1. monoclinic Zn$_{3}$Ga$_{2}$Se$_{6}$ (space group #5): r²SCAN+rVV10 density ρ 5.26 g cm⁻³, cohesive energy (E$_{coh}$) 3.26 eV atom⁻¹
2. hexagonal SrNi$_{2}$Al$_{9}$ (space group #191), (20$\bar{2}$1) slab, non-spin-polarized: r²SCAN WF 4.1 eV
3. hexagonal Fe3TmSi2 (space group #191), (10-11) face: r²SCAN WF 4.3 eV
4. ScPtSi2 (space group Pnma), (112) surface: r²SCAN WF 4.3 eV
5. Sr3Zr2O7 (space group I4/mmm): r²SCAN (remark: no self-trapped carrier was found) electron self-trapping energy 0.00 eV
6. tetragonal Ca$_{3}$BN$_{3}$ (space group #123): the study of doping limits (r²SCAN, against HSE06's band edges) n-type doping limit below the conduction band minimum -0.76 eV, E$_{pin}$(p-type) − E$_{VBM}$ -0.01 eV, larger of the n-type and p-type doping limits -0.01 eV
7. rhombohedral CdAlSbTe (space group #160): HSE06+D3 E$_{form}$ -0.3 eV atom⁻¹
8. hexagonal Ba$_{3}$MgTa$_{2}$O$_{9}$ (barium magnesium tantalate) (space group #194): HSE volume 14 Å^3/atom; vs measured: Ba3MgTa2O9 (P-3m1): volume 13.65 Å³/atom (diffraction)